Calculations on Pb substituting for Sb (next to 2 Se and 4 Te) in a sheet of ScBiSb2Se3Te3 (1 in 4) with vdW-DF-cx (remark: doubtful) yield a work function of 5.76 eV.
With PBE, we obtain for AuNiMn2(110) [P4/mmm] (8.3 Å film) a work function of 4.44 eV.
Calculations on the (001) surface of MoAlB MAB phase [Cmcm] (4.6 Å film) with WC yield a work function of 4.38 eV.
With r2SCAN, we obtain for WC-type NbN(11-20) [P-6m2] (7.3 Å film) a work function of 4.14 eV. In experiments on NbN (phase not stated), the work function is 3.92 eV.
Calculations on Sn2CuAu(10-10) [P-3m1] (14.9 Å film) with PBEsol yield a work function of 4.22 eV.
With revPBE, we obtain for the (110) surface of Hf6Al2CN [C2/m] (9.5 Å film) a work function of 2.71 eV.
Calculations on α-Ca(110) (13.5 Å film) with PBE yield a work function of 2.78 eV. Experimentally, Ca (Fm-3m) has a work function of 2.9 eV (photoelectric, photocathode table).
Calculations on Ru(11-20) (5.4 Å film) with PBEsol yield a work function of 4.34 eV. Measurements on Ru (P63/mmc) find a work function of 4.8 eV (polycrystal, preferred literature value).
With LDA, we obtain for a (0001) film of La3Sc (about 8 Å thick) a work function of 3.40 eV.
With revPBE, we obtain for C49 TiSi2(001) (8.9 Å film) a work function of 4.40 eV. As measured, TiSi2 (Fddd) has a work function of 3.95 eV.
With PBE, we obtain for an atomically thin sheet of 2H-TaS2 (4 layers) a work function of 6.04 eV. When TaS2 (P63/mmc) is measured, the work function is 5.6 eV.
With PBEsol, we obtain for orthorhombic MoGe2(100) (12.6 Å film) a work function of 4.84 eV.